Q: What does DFT-PBEsol give for Al (space group #63)?
A: The DOS near EF (about ±0.4 eV) is 0.411 states/eV per atom.

Task: estimate the optB88-vdW result for IrGe (space group #62).
Answer: ΔHf -0.17 eV/atom
Measurements on it find a formation enthalpy of -66.21 kJ/mol (direct synthesis calorimetry).

Task: estimate the DFT (r2SCAN) result for HfTiInGa (space group #99).
Answer: ΔHf -0.37 eV/atom

Task: estimate the PET-OMat-S (machine-learned potential) result for Nb₂B₃ (space group #63).
Answer: mean atomic volume 10.2 Å^3/atom

Q: What does DFT-PBEsol give for NdPt₂Si₂ (space group #139)?
A: The mean atomic volume is 17.2 Å^3/atom.

Task: estimate the vdW-DF2 result for BaAg₂Pd (space group #63) (remark: doubtful: it includes the strain energy of another functional's geometry).
Answer: ΔHf -0.39 eV/atom

Q: What does DFT-PBEsol give for Zn₂Cd₂SeTe₃ (space group #160) (4/4 superlattice)?
A: The density is 5.743 g cm⁻³, the mean nearest-neighbour distance is 2.638 angstrom, the a-axis length is 4.361 angstrom, the c lattice constant is 86.10 angstrom, the average distance from Cd to its 4 nearest neighbors is 2.737 angstrom and the average distance from Zn to its 4 nearest neighbors is 2.625 angstrom.

Q: What does SevenNet-0 (machine-learned potential) give for Ca2Ni3CuGe2 (space group P3m1)?
A: The ΔHf is -0.44 eV/atom.

Task: estimate the hybrid DFT (HSE06) result for TiNbAl₂ (space group #123) (1/1 superlattice).
Answer: computed E_gap 0.00 eV

Q: What does DFT-PBEsol give for InBAl4P2Sb4 (space group Pmm2) (2 + 2 superlattice)?
A: The mean atomic volume is 24.8 Å^3/atom.

Q: What does DFT-PBEsol give for Cs2LaScCd2S6 (space group C2/m) (1 + 1 superlattice) (remark: doubtful: two programs disagree under PBEsol)?
A: The direction-averaged hole mass mh (harmonic mean) is 1.036 m_0.

Q: What does PET-OMAD-S (machine-learned potential) give for Au₂InSn (space group #164) (2/2 superlattice)?
A: The mean atomic volume is 22.1 Å^3/atom.

Q: What does hybrid DFT (HSE06) give for CuAgP2N4 (space group I-4) (1 + 1 superlattice)?
A: The mean atomic volume is 10.3 Å^3/atom.

Task: estimate the DFT (r2SCAN) result for Lu₆Al₂CO (space group #123) (1/1 superlattice).
Answer: ΔHf -1.02 eV/atom

Task: estimate the B3LYP result for Ge4SeSTe2 (space group Pm) (1 + 1 superlattice).
Answer: median optical transition energy 3.896 eV

Task: estimate the HISS result for TaNb₃Co₂Ni₂ (space group #107) (1/1 superlattice).
Answer: DOS near EF (about ±0.4 eV) 0.246 states/eV per atom